Computed values

C40 vanadium disilicide in P6_222 | PET-MAD-S 1.6 (machine-learned potential) | mean atomic volume: 12.4 A^3/atom [observed: volume = 12.82 Å³/atom (diffraction)]
B2AsSb in R3m, (0001) in-plane biaxial strain of +2.4% | GLLB-SC | computed direct gap Eg,dir: 1.225 eV
LiIBr2 in P63/mmc, +2% uniaxial strain along [1-100] | revPBE0 | computed band-gap energy: 2.57 eV
MnRuTe4 in P2/m | DFT (LDA) | D(E) averaged from about 0.2 eV below to about 0.2 eV above EF: 0.674 states/eV per atom | DOS spin polarization near EF: -13.10 % | largest local spin magnetic moment μ_spin: 2.954 Bohr magnetons